Calculated properties

| crystal | symmetry | system | theory | remark | result | expt. |
|---|---|---|---|---|---|---|
| Ni2Se | P4/nmm, no. 129 | - | r2SCAN, with independent particles | - | film extinction coefficient at 365 nm 2.55; refractive index n of the film at 365 nm 2.20 | - |
| NaBiO3 | Pnma, no. 62 | - | r2SCAN+rVV10 | - | orientation-averaged dn/dp -17.01 10⁻³ per GPa; largest stress-optical coefficient 6.80 per TPa; maximum acousto-optic figure of merit M2 for longitudinal waves 23.39 10⁻¹⁵ s³/kg; maximum Brillouin figure of merit n⁷p²/(ρv) 1444.8 10⁻⁹ m² s/kg | - |
| Ba2Pd7 | R-3m, no. 166 | - | r2SCAN | - | mass density 9.38 g/cm3; energy relative to competing phases -2 meV per atom; cohesive energy 4.11 eV per atom; density of states at the Fermi level 0.73 per eV per atom | - |
| Ca4Al6O13 | I-43m | (211) surface | r2SCAN | - | surface energy per unit area 1.45 J m-2 | - |
| Hf4ZrN5 | I4/m, no. 87 | - | phonons alone in r2SCAN, at 300 K | - | electron mean free path λ at 300 K (r2SCAN) 4.6 nm | - |
| half-Heusler LiGaSi | - | - | r2SCAN | - | atomic volume 16.5 Å³/atom | volume 18.83 Å³/atom (diffraction) |
| Ga2AlAs3 | I-4m2, no. 119 | - | HSE06 | - | calculated minimum direct band gap 1.75 eV | - |
| Na2MgSnTe4 | I-42m | - | r2SCAN+rVV10 with independent particles and G0W0's gap | - | variation of the optical absorption onset with polarisation 0.17 eV; IPA optical dielectric constant 7.10; photovoltaic efficiency limit for an absorber thickness of 30 nm 3.4 %; absorption coefficient at 589 nm 0.07 per μm | - |
| Ga2Te3 | Cc, no. 9 | - | r2SCAN | - | electronic contribution to the dielectric constant 9.63; frequency of the lowest Γ-point optical mode 41 cm-1; highest phonon frequency at Γ with the non-analytical term correction 240 cm-1; mean wavenumber of the polar vibrational modes 84 cm-1 | - |
| alpha-NiMoO4 | - | - | r2SCAN | - | net spin moment 0.00 Bohr magnetons per atom | - |
| Ca5Al2Bi6 (201) surface | Pbam, no. 55 | - | r2SCAN+rVV10 | - | surface energy per unit area 0.63 J m-2 | - |
| Sc6Mg2N | Fm-3m, no. 225 | - | PBEsol | - | B0 66 GPa | - |
| CaPd2Ga | Pnma | - | r2SCAN | - | heat of formation -0.78 eV per atom | - |
| Zr2Co2In | P4/mbm | - | r2SCAN | - | B0 122 GPa | - |
| Ca2InN | Cmcm | (150) surface | r2SCAN | - | electron work function 2.95 eV | - |
| Cs2Au4Cd5 (133) surface | Fmmm, no. 69 | - | r2SCAN | - | surface energy per unit area 0.40 J m-2 | - |
| Ag2ZnSiSe4 (032) surface | Pc, no. 7 | - | r2SCAN | perhaps lowered by a distortion | surface energy per unit area 0.28 J m-2 | - |
| Lu3TaO7 | C222_1, no. 20 | - | DD-RSH-CAM with spin-orbit coupling | - | calculated excess of the smallest direct bandgap over the fundamental bandgap at the DD-RSH-CAM level 0.12 eV | - |
| Mg3MoN4 | Pmn21 | - | r2SCAN | - | atomic volume 12.8 Å³/atom | - |
| SrZnBi2 | I4/mmm, no. 139 | - | PBEsol | - | atomic volume 28.4 Å³/atom | - |
| HgFe2(AsO4)2(OH)2 | P2_1/c, no. 14 | - | PBEsol+DMFT at 600 K with no U on the anions | - | DMFT absorption onset (α = 5 μm⁻¹) in the insulating state 3.5 eV; DMFT absorption coefficient at 633 nm 0.5 per μm; DMFT-calculated reflectivity R at λ = 633 nm 12 %; paramagnetic-phase gap from DMFT optics 1.4 eV; solar-weighted absorptance of the 200-nm-thick insulator film from dynamical mean-field theory 14 % | - |
| Cu2ZnIn2S5 | Cm, no. 8 | - | HSE06 | - | atomic volume 21.2 Å³/atom | - |
| Sr3(BO3)As | P63/mmc | - | phonons at Γ and the response to a field (r2SCAN+rVV10) | - | zero-frequency dielectric constant ε(0) given to AMSET 11.1; polar phonon effective energy ħω_eff 35 meV | - |
| La5AlTe4 | I4/m, no. 87 | - | r2SCAN | - | calculated bandgap 0.00 eV | - |